Computed values

1. 1T-HfTe2 [P-3m1]: DFT (LDA) B_0 40 GPa
2. monoclinic ScRbSeS [Pm, No. 6], 1 + 1 superlattice: DFT-r2SCAN formation energy per atom -1.92 eV per atom
3. PtSn4-type Sn4Ir: HSEsol computed band-gap energy 0.00 eV [lab value: Sn4Ir (I41/acd): band gap 0 eV (a metal, no gap)]
4. cubic ordered V3Al0.5Ga0.5 [Pm-3, No. 200], 1 + 1 superlattice: PET-OMat-S (machine-learned potential) formation energy per atom -0.16 eV per atom